Computed values

With DFT (r2SCAN), we obtain for trigonal AlPO4 in #144 a formation energy per atom of -2.85 eV atom⁻¹. Experimentally, AlPO4 (phase not stated) has a formation enthalpy of -1733.8 kJ/mol (single crystal, 298 K).
With DFT (r2SCAN), we obtain for Sr3HfNb2O9 in C2/c a net magnetization of 0.00 μB/atom.
Calculations on monoclinic francium iron fluoride (FrFeF3) in #12 with r2SCAN+U yield a formation energy per atom of -2.71 eV atom⁻¹.
With r2SCAN+rVV10, we obtain for NaAu3Tl2As2 in R3m (no spin) a compression modulus of 40 GPa.
Calculations on monoclinic LaZrPN4 in #11 with r2SCAN+rVV10 yield a net magnetization of 0.00 μB/atom.
Calculations on tetragonal protactinium osmium boride (PaOs4B4) in #86 with DFT (r2SCAN) yield a decomposition energy ΔEd (compound minus competing phases) of 12 meV per atom.
Calculations on cubic Mn-Ir-Al compound Mn3Ir8Al5 in #221 with DFT (r2SCAN) yield a cell volume per atom of 13.7 A^3/atom.
With r2SCAN+U, we obtain for orthorhombic lithium manganese oxide (LiMnO2) in #62 a largest atomic magnetic moment of 3.30 μ_B, a magnetisation μ0M of 0.00 T and an energy of the lowest non-ferromagnetic order relative to the ferromagnetic state of -47 meV per magnetic atom. Experimentally, LiMnO2 (Pmmn) has an ordered moment of 3.69 μB (for Mn, 11 K, neutron powder diffraction).
Calculations on cubic W-Be compound WBe in #221 with DFT (PBE) yield a net magnetization of 0.00 μB/atom.
With hybrid DFT (HSE06), we obtain for monoclinic BaTeO3 in #11 a calculated VBM–CBM gap of 3.90 eV. When it is measured, the band gap is 3.7 eV (powder, diffuse reflectance).
Calculations on orthorhombic potassium arsenide (K2As3) in #69 with r2SCAN+rVV10 yield a cell volume per atom of 30.8 A^3/atom.
With DFT (r2SCAN), we obtain for Ni5ZnAl2 in Pmm2 a density of 7.57 g/cc, a decomposition energy ΔEd (compound minus competing phases) of 41 meV per atom, a cohesion energy of 4.40 eV atom⁻¹ and a Fermi-level density of states of 0.53 per eV per atom.
With r2SCAN+rVV10, we obtain for trigonal Be2VO4H in #164 a cell volume per atom of 7.5 A^3/atom.
With r2SCAN+rVV10, we obtain for Fe2BrF5 in Cmmm a largest atomic magnetic moment of 3.99 μ_B, a magnetisation μ0M of 0.00 T and an energy of the lowest non-ferromagnetic order relative to the ferromagnetic state of -143 meV per magnetic atom.
With hybrid DFT (HSE06), we obtain for orthorhombic lead tin sulfide (PbSnS2) in #26 a calculated VBM–CBM gap of 1.18 eV. Experiment gives PbSnS2 (Pnma) an optical gap of 1.05 eV.
With r2SCAN+rVV10, we obtain for chalcopyrite AgAlS2 a density of 3.94 g/cc, a decomposition energy ΔEd (compound minus competing phases) of -67 meV per atom and a cohesion energy of 4.17 eV atom⁻¹. When AgAlS2 (I-42d) is measured, the density is 3.94 g/cm³ (chalcopyrite).